DFT results

1. VOCl₂Br in C2/m, on the lattice of TaOCl2Br: r2SCAN-L calculated bandgap 1.04 eV
2. Pt₃MgO₆ in Cmmm: r2SCAN+rVV10 (remark: doubtful: it includes the strain energy of another functional's geometry) ΔH_f -1.17 eV/atom
3. Os₂AlInO₈ in P1̄: MACE-MPA-0 (machine-learned potential) ΔH_f -1.63 eV/atom
4. PtNi3 in R-3m: MEAM (force field) volume 12.2 Å³ per atom
5. InGa₃P₃Sb in P3m1: PET-OMat-S (machine-learned potential) min. optical phonon freq. at Γ (imag. as negative) 36.16 1/cm
6. KScO₂ in P4/nmm: LDA calculated E_g (direct) 3.744 eV
7. ordered Ba₀.₈Sr₀.₂Te in R3̄m: HSE06 a 4.931 angstrom, lattice constant c 60.41 angstrom, mass per unit volume 4.991 g cm⁻³, mean NN distance 3.477 angstrom, shortest Ba nearest-neighbour distance 3.510 angstrom, maximum distance from Ba to its first-shell neighbors 3.510 angstrom
8. NiAs-type SnCu, +1.2% biaxial strain in the (10-10) plane: PET-OMAD-S (machine-learned potential) strain energy 1.918 meV atom⁻¹, ⟨σ_∥⟩ (tension positive) 1.418 GPa
9. AgCuCdSiSe₄ in I4̄: r2SCAN+D3(BJ) reciprocal of the direction-averaged inverse hole effective mass 0.304 mₑ
10. ordered Mg₀.₂₅Cd₀.₇₅Te in R3m: PBEsol (remark: doubtful) ε_∞ (isotropic average) 7.933, orientationally averaged refractive index in the long-wavelength limit 2.817
11. Zn₅CdSe₆ in P31m: DD-r2SCANH calculated bandgap 2.68 eV; vs lab value: Zn5CdSe6 (alloy, F-43m): band gap = 2.43 eV (295 K, free-exciton photoluminescence)
12. CaBe₅As₄ in P3̄m1: LDA volume 15.0 Å³ per atom
13. VCu₃ in Pm3̄m, on the lattice of VIr3: LDA (VWN) net magnetic moment μ 0.75 μB/atom
14. Cs₂RuO₂Cl₄ in I4/mmm: r2SCAN volume 29.3 Å³ per atom
15. Au₅Se in P6̄2m: MACE-MPA-0 (machine-learned potential) ΔH_f 0.15 eV/atom
16. Pb₃ZnS₄ in P4/mmm: HSE06 ΔH_f -0.51 eV/atom
17. Cs2TeCl4I2 in I4/mmm, at 4.5 GPa: r2SCAN+D3(BJ)-ATM min. optical phonon freq. at Γ (imag. as negative) 33.42 1/cm, ε_∞ (isotropic average) 5.147, orientationally averaged refractive index in the long-wavelength limit 2.269
18. Be₂Zn₅S₅Te₂ in R3m: PET-OMat-S (machine-learned potential) volume 21.0 Å³ per atom
19. Zr2B in R-3m: r2SCAN mean density of states in a window of roughly ±0.2 eV centred on E_F 0.542 states/eV per atom
20. Sc₂CoAl₈ in P4/mmm: HSE06 mean density of states in a window of roughly ±0.4 eV centred on E_F 0.270 states/eV per atom
21. MgTiAuCu in F4̄3m: PET-MAD-S 1.6 (machine-learned potential) volume 15.9 Å³ per atom
22. In₂Ga₂AsSb₂P in Pm: PBEsol ΔH_f -0.12 eV/atom
23. LiIrTe₂ in R3̄m: LDA (remark: doubtful: it includes the strain energy of another functional's geometry) ΔH_f -0.40 eV/atom
24. Ti₂Co₃Al in Cmmm: PET-OMat-S (machine-learned potential) bulk modulus K 163 GPa